Simulation summary

formula, space group, case, functional, remark, result, experimental value
InNiSn, F-43m, -, PBEsol, -, single-crystal elastic constant C44 40.15 GPa; Voigt-Reuss-Hill Poisson ratio ν_VRH 0.299; longitudinal sound velocity v_l (polycrystalline) 4.251 km s⁻¹; v_t (polycrystal) 2.275 km s⁻¹; Debye temperature Θ_D from the average sound velocity 282.0 K, -
BaCPd2Te, P4mm, -, PET-MAD-S 1.6 (machine-learned potential), -, single-crystal elastic constant C44 23.45 GPa, -
In2PAs, R3m, -, PBE, -, single-crystal elastic constant C44 24.41 GPa; Voigt-Reuss-Hill Poisson ratio ν_VRH 0.282; Vickers hardness H_V from an empirical formula 4.122 GPa; longitudinal sound velocity v_l (polycrystalline) 4.250 km s⁻¹; v_t (polycrystal) 2.342 km s⁻¹; Debye temperature Θ_D from the average sound velocity 255.9 K, -
S4WZr, P-6m2, -, PBE+D3(BJ), -, single-crystal elastic constant C44 9.25 GPa, -
AlGa2N2Sb, P3m1, -, MACE-MPA-0 (machine-learned potential), -, single-crystal elastic constant C44 9.87 GPa; Voigt-Reuss-Hill Poisson ratio ν_VRH 0.316, -
ordered SnS0.5Se0.5, P4/mmm, with the lattice vectors of Pb2SSe, PET-OMAD-S (machine-learned potential), -, single-crystal elastic constant C44 12.94 GPa, -
B4C4SrTi, P4/m, -, PET-OMAD-S (machine-learned potential), -, single-crystal elastic constant C44 50.77 GPa; Voigt-Reuss-Hill Poisson ratio ν_VRH 0.250; longitudinal sound velocity v_l (polycrystalline) 8.751 km s⁻¹; v_t (polycrystal) 5.052 km s⁻¹; Debye temperature Θ_D from the average sound velocity 784.5 K, -
Au, -, -, r2SCAN, -, single-crystal elastic constant C44 26.60 GPa; Voigt-Reuss-Hill Poisson ratio ν_VRH 0.442; longitudinal sound velocity v_l (polycrystalline) 3.103 km s⁻¹; v_t (polycrystal) 1.002 km s⁻¹; Debye temperature Θ_D from the average sound velocity 130.7 K, "C44 = 42 GPa (fcc, 298 K), Poisson's ratio = 0.42 (hard drawn), longitudinal speed of sound = 3.39 km/s, transverse speed of sound = 1.2 km/s (polycrystal, 295 K), Debye temperature = 170 K (fcc)"
Hf3N5Nb2, R-3m, -, PET-OMat-S (machine-learned potential), -, single-crystal elastic constant C44 172.4 GPa; Voigt-Reuss-Hill Poisson ratio ν_VRH 0.298; longitudinal sound velocity v_l (polycrystalline) 6.077 km s⁻¹; v_t (polycrystal) 3.258 km s⁻¹; Debye temperature Θ_D from the average sound velocity 481.1 K, -
Mg3Sc, Pm-3m, -, PBE+U, -, single-crystal elastic constant C44 42.65 GPa; Voigt-Reuss-Hill Poisson ratio ν_VRH 0.328, -
body-centered cubic Ta, -, -, WC, -, single-crystal elastic constant C44 72.30 GPa; Voigt-Reuss-Hill Poisson ratio ν_VRH 0.358; longitudinal sound velocity v_l (polycrystalline) 4.158 km s⁻¹; v_t (polycrystal) 1.956 km s⁻¹; Debye temperature Θ_D from the average sound velocity 251.1 K, "C44 = 83 GPa (single crystal), Poisson's ratio = 0.35 (bcc, soft annealed), longitudinal speed of sound = 4100 m/s (bcc), transverse speed of sound = 2040 m/s (polycrystal), Debye temperature = 240 K (calorimetric, limit at 0 K)"
NTi, -, -, PBEsol, -, single-crystal elastic constant C44 171.0 GPa; Voigt-Reuss-Hill Poisson ratio ν_VRH 0.227; longitudinal sound velocity v_l (polycrystalline) 10.15 km s⁻¹; v_t (polycrystal) 6.033 km s⁻¹; Debye temperature Θ_D from the average sound velocity 945.6 K, "C44 = 163 GPa (cubic), Poisson's ratio = 0.25, longitudinal speed of sound = 9.4 km/s (Brillouin scattering), transverse speed of sound = 5.72 km/s (Brillouin scattering), Debye temperature = 636 K (rock-salt (B1))"
ordered CdSe0.8Te0.2, I-4m2, -, Stillinger-Weber (force field), -, single-crystal elastic constant C44 32.52 GPa; Voigt-Reuss-Hill Poisson ratio ν_VRH 0.268; longitudinal sound velocity v_l (polycrystalline) 3.885 km s⁻¹; v_t (polycrystal) 2.189 km s⁻¹; Debye temperature Θ_D from the average sound velocity 236.3 K, -
NbO6Pb2Zr, P4mm, -, MACE-MPA-0 (machine-learned potential), -, single-crystal elastic constant C44 21.01 GPa, -
wurtzite AsIn, P63mc, -, AM05, doubtful, single-crystal elastic constant C44 21.05 GPa; Voigt-Reuss-Hill Poisson ratio ν_VRH 0.301; Vickers hardness H_V from an empirical formula 3.722 GPa; longitudinal sound velocity v_l (polycrystalline) 3.986 km s⁻¹; v_t (polycrystal) 2.125 km s⁻¹; Debye temperature Θ_D from the average sound velocity 230.4 K, "AsIn (F-43m): Poisson's ratio = 0.3, longitudinal speed of sound = 4.28 km/s, transverse speed of sound = 2.35 km/s; AsIn (sphalerite, F-43m): Vickers hardness = 3.3 GPa, Debye temperature = 249 K"
Al4Li2NiPt, R-3m, -, PET-OMat-S (machine-learned potential), -, single-crystal elastic constant C44 54.83 GPa, -
L12 Ir3Sc, -, -, PBE, -, single-crystal elastic constant C44 166.0 GPa; Voigt-Reuss-Hill Poisson ratio ν_VRH 0.299; longitudinal sound velocity v_l (polycrystalline) 4.867 km s⁻¹; v_t (polycrystal) 2.606 km s⁻¹; Debye temperature Θ_D from the average sound velocity 348.7 K, -
Ge3Hf3N8, P-6, -, PET-OMat-S (machine-learned potential), -, single-crystal elastic constant C44 25.90 GPa; Voigt-Reuss-Hill Poisson ratio ν_VRH 0.386; longitudinal sound velocity v_l (polycrystalline) 5.224 km s⁻¹; v_t (polycrystal) 2.254 km s⁻¹; Debye temperature Θ_D from the average sound velocity 307.9 K, -
MgCd2ZnS4, I-4, -, PET-OMAD-S+D3(BJ) (machine-learned potential), -, single-crystal elastic constant C44 27.84 GPa; Voigt-Reuss-Hill Poisson ratio ν_VRH 0.370; longitudinal sound velocity v_l (polycrystalline) 4.717 km s⁻¹; v_t (polycrystal) 2.145 km s⁻¹; Debye temperature Θ_D from the average sound velocity 256.9 K, -
CoNi4Pd5, P-6m2, -, EAM (force field), -, single-crystal elastic constant C44 36.21 GPa; Voigt-Reuss-Hill Poisson ratio ν_VRH 0.363; longitudinal sound velocity v_l (polycrystalline) 4.610 km s⁻¹; v_t (polycrystal) 2.139 km s⁻¹; Debye temperature Θ_D from the average sound velocity 303.1 K, -
Au2Nb, P6/mmm, at 3 GPa, MACE-MPA-0 (machine-learned potential), -, single-crystal elastic constant C44 42.56 GPa; Voigt-Reuss-Hill Poisson ratio ν_VRH 0.360; longitudinal sound velocity v_l (polycrystalline) 4.448 km s⁻¹; v_t (polycrystal) 2.078 km s⁻¹; Debye temperature Θ_D from the average sound velocity 269.6 K, -
Rh, -, -, PBE, -, single-crystal elastic constant C44 181.8 GPa; Voigt-Reuss-Hill Poisson ratio ν_VRH 0.252; longitudinal sound velocity v_l (polycrystalline) 6.139 km s⁻¹; v_t (polycrystal) 3.537 km s⁻¹; Debye temperature Θ_D from the average sound velocity 483.5 K, "C44 = 184 GPa (fcc, 300 K), Poisson's ratio = 0.27, longitudinal speed of sound = 6 km/s (polycrystal), transverse speed of sound = 3470 m/s, or 3.47 km/s, Debye temperature = 512 K (compiled low-temperature limit)"
IrAgCuAl9, P4mm, -, MACE-MPA-0 (machine-learned potential), -, single-crystal elastic constant C44 10.02 GPa; Voigt-Reuss-Hill Poisson ratio ν_VRH 0.421; longitudinal sound velocity v_l (polycrystalline) 4.799 km s⁻¹; v_t (polycrystal) 1.772 km s⁻¹; Debye temperature Θ_D from the average sound velocity 241.6 K, -
Cl3NSr3, Pm-3m, -, PBEsol, -, single-crystal elastic constant C44 20.86 GPa; Voigt-Reuss-Hill Poisson ratio ν_VRH 0.241; longitudinal sound velocity v_l (polycrystalline) 4.942 km s⁻¹; v_t (polycrystal) 2.886 km s⁻¹; Debye temperature Θ_D from the average sound velocity 322.1 K, -